When monoclinic GeSSe [C2/m] is calculated with PET-OMat-S+D3(BJ) (machine-learned potential), the highest zone-centre vibration of the computed cell is 414.7 cm⁻¹. When RuInSn [P4/mbm] (1 + 1 superlattice) is calculated with DFT (PBEsol), the volume is 19.9 Å³/atom. We ran MACE-MPA-0 (machine-learned potential) on tetragonal Co2PtPdCuSi [P-4m2] (4 + 4 superlattice) and found that its formation energy is 0.02 eV/atom. We ran DFT (PBEsol) on rhombohedral Ca2Ir3Pb [R-3m] and found that its formation energy is -0.23 eV/atom. When MnCu4ZnInGa [P4mm] (2 + 2 superlattice) is calculated with MACE-MPA-0 (machine-learned potential) (remark: doubtful: it relaxed to a cell whose proportions differ from the given one's by over 8%), the volume is 14.2 Å³/atom. When tetragonal SrCaMg2Cu4 [P4/mmm] (1 + 1 superlattice) is calculated with DFT (LDA) (remark: doubtful: it includes the strain energy of another functional's geometry), the formation energy is 0.10 eV/atom. When rhombohedral Ti2Co3Ir3 [R-3m] (2 + 2 superlattice) is calculated with DFT (r2SCAN), the density is 13.18 g/cm³, the mean distance to the nearest neighbour is 2.570 Å, the lattice constant a is 5.375 Å, the lattice constant c is 25.66 Å, the mean distance from Co to its 12 nearest neighbours is 2.644 Å and the mean distance from Ir to its 12 nearest neighbours is 2.687 Å. We ran evGW0@r2SCAN on monoclinic Mg2SnGeO6 [C2/m] (1 + 1 superlattice) and found that its median energy of the optical transitions is 12.55 eV. When trigonal LuAgTe2 [P-3m1] is calculated with hybrid DFT (HSE06), the volume is 28.2 Å³/atom. We ran DFT (r2SCAN) on tetragonal Hf3Zr3Ru4Ir2 [P4/mmm] (1 + 1 superlattice) and found that its density of states within about 0.4 eV of the Fermi level is 0.538 states/eV per atom. When NaLiB2C2 [P-3m1] (3 + 3 superlattice) is calculated with SevenNet-l3i5 (machine-learned potential), the volume is 8.6 Å³/atom. We ran PET-OMat-S (machine-learned potential) on orthorhombic BaCoRhAsP [C222] (2 + 2 superlattice) and found that its volume is 20.1 Å³/atom. When trigonal BaSrNi2S6 [P-3m1] (2 + 2 superlattice) is calculated with DFT (PBEsol), the formation energy is -0.96 eV/atom. We ran OFR2 on tetragonal BaO2 and found that its formation energy is -2.07 eV/atom. Experiment gives it a formation enthalpy of -629.7 kJ/mol (298 K). We ran SevenNet-0 (machine-learned potential) on hexagonal Fe3Ir [P6_3/mmc] and found that its formation energy is -0.11 eV/atom. When monoclinic Pb3SeSI2 [Cm] (1 + 1 superlattice) is calculated with PET-MAD-S 1.6 (machine-learned potential), the bulk modulus is 17 GPa. When antifluorite Mg2C is calculated with B3LYP, the calculated band gap is 2.10 eV. We ran DFT (r2SCAN) on monoclinic SrAgBiSe3 [P2_1/m] and found that its hole mass (harmonic mean over directions) is 1.228 m_e. We ran hybrid DFT (HSE06) on monoclinic Mg4Y6AlZn [P2/m] (1 + 1 superlattice) and found that its calculated band gap is 0.00 eV. We ran hybrid DFT (HSE06) on PdPtSi [P4/nmm] (1 + 1 superlattice) and found that its density of states within about 0.4 eV of the Fermi level is 0.230 states/eV per atom. We ran rVV10 on trigonal NbSeSH [P3m1] (3 + 3 superlattice) and found that its volume is 16.4 Å³/atom. When Pt4CuAl3 [Pmmm] is calculated with DFT (LDA), the density of states within about 0.4 eV of the Fermi level is 0.289 states/eV per atom. We ran DFT (LDA) on orthorhombic BaSrCu2Si4 [Amm2] (1 + 1 superlattice) (remark: doubtful: it includes the strain energy of another functional's geometry) and found that its formation energy is -0.37 eV/atom. When monoclinic Y6AsPTe4 [P2/m] (1 + 1 superlattice) is calculated with DFT (r2SCAN), the density of states within about 0.4 eV of the Fermi level is 0.476 states/eV per atom. When monoclinic Ir2Sn2SeS [Pc] (2 + 2 superlattice) is calculated with hybrid DFT (HSE06), the calculated band gap is 1.07 eV. We ran DFT (PBEsol) on rhombohedral ZrTaC2 [R-3m] (1 + 1 superlattice) and found that its bulk modulus is 289 GPa. When tetragonal Sc3Ru2Co [P4/mmm] is calculated with MACE-MPA-0 (machine-learned potential), the formation energy is -0.49 eV/atom. We ran DFT (PBEsol) on tetragonal Ti2Ta2NbWCo2 [P-4m2] (1 + 1 superlattice) and found that its formation energy is -0.12 eV/atom. We ran DFT (r2SCAN) on AgAuIn2 [Pmc21] (1 + 1 superlattice) and found that its formation energy is -0.14 eV/atom. When triclinic Ag2SnAsSe2S2 [P1] (1 + 1 superlattice) is calculated with hybrid DFT (HSE06) (remark: doubtful: it includes the strain energy of another functional's geometry), the formation energy is -0.15 eV/atom. When orthorhombic GdErB3C2 [Pmmm] (2 + 2 superlattice) is calculated with SevenNet-0 (machine-learned potential), the bulk modulus is 115 GPa. When 2H-Au is calculated with hybrid DFT (HSE06), the volume is 17.6 Å³/atom. As measured, Au (P63/mmc) has a volume of 17.77 Å³/atom (diffraction).